First-principles data

crystal	symmetry	case	measured	functional	remark	result
TiCoPtGa	#119	at 8 GPa	-	BLYP	without LO-TO splitting	maximum zone-center phonon frequency (no LO-TO splitting) 264 cm-1
ScZn2Al	#123	keeping the ScZn2Ga lattice	-	optB86b-vdW	-	computed VBM–CBM gap 0.00 eV
Sn3S4Se2	#12	[010] axis strained by -4.5%, remaining dimensions unchanged	-	PET-MAD-S 1.6+D3(BJ) (machine-learned potential)	-	wavenumber of the lowest-lying optical phonon at the Brillouin zone centre (negative if imaginary) 50.07 cm-1
NbTaSi2C4	#156	ε_[11-20] = -1.6%, uniaxial	-	r²SCAN	-	V/N 12.2 Å3/atom
rhombohedral aluminum carbide	-	(10-10) plane strained biaxially by +2%	-	PBEsol	-	computed minimum direct band gap 1.854 eV
Al2PAs	#115	under biaxial strain of -3% in the (110) plane, other dimensions fixed	-	r²SCAN	-	E_strained − E_unstrained 24.52 meV per atom; mean biaxial stress (tension positive) -6.418 GPa
LiLa2CuO2S2	P-4m2	-	-	r²SCAN+D4	-	formation energy per atom -2.57 eV per atom
Ni4CuAgAl2	#65	-	-	r²SCAN	-	formation energy per atom -0.26 eV per atom
LiTlCl2	#63	(010) plane strained biaxially by +1.5%	-	sX-LDA	-	computed VBM–CBM gap 3.84 eV
Cs2Pd3Se4	#69	-	-	PBEsol	-	formation energy per atom -0.75 eV per atom
CaHe2TiF6	#225	keeping the CaHe2ZrF6 lattice	-	r²SCAN	-	wavenumber of the lowest-lying optical phonon at the Brillouin zone centre (negative if imaginary) 93.00 cm-1; one-third of the trace of the high-frequency dielectric tensor 2.015; direction-averaged n(0) 1.419; optical anisotropy Δn (ne − no) 0.000
Sc2InN3	Immm	+1% uniaxial strain along [100]	-	PET-OMAD-S (machine-learned potential)	-	V/N 11.7 Å3/atom
Zr2InSn	#123	-	-	PET-OMAD-S (machine-learned potential)	-	bulk modulus B0 103 GPa
HfNb2VC4	I4/mmm	-	-	r²SCAN+D3(BJ)-ATM+SOC	doubtful: it includes the strain energy of another functional's geometry	formation energy per atom -0.72 eV per atom
wurtzite zinc selenide	#186	(10-10) plane strained biaxially by -1.5%	unstrained ZnSe (P63mc): volume = 22.39 Å³/atom (diffraction)	PBEsol+D3(BJ)	-	V/N 21.3 Å3/atom
ZnRh2In	#225	-	-	TM	-	N(E) within ~0.2 eV of EF 0.321 states/eV per atom